Simulation summary

LaAlSi (I41md, No. 109); PBEsol+D3(BJ) (remark: without LO-TO splitting); ω_max(Γ) 445 cm-1; vs expt.: highest zone-centre phonon = 422 cm⁻¹ (body-centered tetragonal, LaPtGe-type, single crystal, 300 K, polarized Raman spectroscopy)
ordered Al0.75In0.25 (Pm-3m, No. 221); PBE (remark: without LO-TO splitting); ω_max(Γ) 237 cm-1
CdHgSTe (R3m, No. 160), under 1 GPa pressure; PBEsol+D3 (remark: without LO-TO splitting); ω_max(Γ) 295 cm-1
MoFe2Al (Fm-3m, No. 225); PBE (remark: not the ground state; without LO-TO splitting); ω_max(Γ) 342 cm-1
C, isolated sheet, +3% uniaxial strain along the shortest lattice vector, other dimensions fixed; PET-MAD-S 1.6 (machine-learned potential) (remark: without LO-TO splitting); ω_max(Γ) 1332 cm-1
ZrS2, isolated sheet, biaxially strained in plane by +2%; SevenNet-0+D3(BJ) (machine-learned potential) (remark: without LO-TO splitting); ω_max(Γ) 315 cm-1
MgCd2SeTe2 (P3m1, No. 156), under uniaxial strain of -2.4% in the [1-100] direction, other dimensions fixed; PBEsol (remark: without LO-TO splitting); ω_max(Γ) 252 cm-1
ordered Al1.5Ga0.5O3 (Cm, No. 8), -4.5% (010) biaxial strain; r²SCAN (remark: without LO-TO splitting); ω_max(Γ) 907 cm-1
W2RuIrO8 (Cmm2, No. 35); PET-OMat-S (machine-learned potential) (remark: without LO-TO splitting); ω_max(Γ) 806 cm-1
FeSeS (Pmn21, No. 31), +2.4% (100) biaxial strain; PET-OMAD-S (machine-learned potential) (remark: without LO-TO splitting); ω_max(Γ) 367 cm-1
NbSi3C2Ge2 (P3m1, No. 156); GFN1-xTB (tight binding) (remark: without LO-TO splitting); ω_max(Γ) 871 cm-1
ordered Hf0.5Zr0.5Si2 (F222, No. 22); PET-OMAD-S (machine-learned potential) (remark: without LO-TO splitting); ω_max(Γ) 354 cm-1